Computed values

1. La2Ni6Zn11 (R32): r2SCAN magnetic moment 0.00 μ_B/atom
2. hexagonal intermetallic Zr₅CuSn₃ (P6₃/mcm): r2SCAN −ΔE_rxn for H₂ uptake 1.34 eV per molecule, first-step gravimetric H₂ capacity 0.13 %
3. Ba2CrRuO6 (P-3m1): r2SCAN atomic volume 13.0 Å3/atom
4. hexagonal BaFe₄O₇ (barium iron oxide) (P6₃/m): r2SCAN+U maximum on-site magnetic moment 3.95 μ_B, spontaneous magnetization 0.00 T, energy of the lowest non-ferromagnetic order relative to the ferromagnetic state -281 meV per magnetic atom
5. monoclinic Ca₄MnO₅ (calcium manganese oxide) (C2/m): r2SCAN+U computed E_gap 3.45 eV
6. orthorhombic SrGeF₆ (Pna2₁): r2SCAN magnetic moment 0.00 μ_B/atom
7. trigonal BaZn₂As₂ (barium zinc arsenide) (P3̄m1): r2SCAN+rVV10 incompressibility 60 GPa
8. Li3AlP2 (Cmce): r2SCANh computed minimum direct band gap 2.35 eV, calculated density 1.87 g cm⁻³, decomposition energy ΔE_d (compound minus competing phases) -82 meV atom⁻¹ [measured: band gap 2.45 eV (powder, UV-Vis reflectance); Li3AlP2 (orthorhombic): density 1.9 g/cm³]
9. hexagonal KBe₂H₅ (potassium beryllium hydride) (P6mm): HSE06 atomic volume 10.9 Å3/atom
10. Bi4Te3 (P-3m1): HSE06 computed E_gap 0.00 eV
11. monoclinic La₂I₂Br (C2/m): r2SCAN+D4 magnetic moment 0.00 μ_B/atom
12. Ba2FeF6 (I4/mmm): r2SCAN atomic volume 15.3 Å3/atom
13. tetragonal YFe₂GeSi (I4mm): r2SCAN magnetic moment 1.03 μ_B/atom
14. YPtIn2 (Cmcm): r2SCAN ΔE_f -0.89 eV atom⁻¹
15. rhombohedral Bi₂SnSe₄ (bismuth tin selenide) (R3̄m): HSE06 computed E_gap 0.74 eV
16. CoPtO2 (R-3m): r2SCAN magnetic moment 0.00 μ_B/atom
17. K2Hg3Ge2S8 (C2): HSE06 computed E_gap 2.33 eV [measured: band gap 2.7 eV]
18. Th2SbTe (P4/mmm): r2SCAN calculated density 10.27 g cm⁻³, cohesive energy 5.29 eV atom⁻¹, electronic DOS g(E_F) 0.64 per eV per atom
19. cubic TiH (titanium hydride) (Fm3̄m): r2SCAN calculated density 4.07 g cm⁻³, cohesive energy 3.87 eV atom⁻¹, electronic DOS g(E_F) 0.78 per eV per atom
20. Ba4Bi2Te (I4/mmm): r2SCAN ΔE_f -1.13 eV atom⁻¹
21. SrCaGe (Pnma), temperature: 900, doping: 20: r2SCAN two-signed Seebeck coefficient at 900 K 0 uV/K
22. SrCa2TeO6 (P21/c), no spin: r2SCAN calculated density 4.69 g cm⁻³, cohesive energy 5.09 eV atom⁻¹
23. tetragonal ordered MgTe₀.₂₅Se₀.₇₅ (I4̄2m): HSEsol ΔE_f -1.30 eV atom⁻¹
24. AlSb2S4Br (C2/m): HSE06 computed E_gap 1.96 eV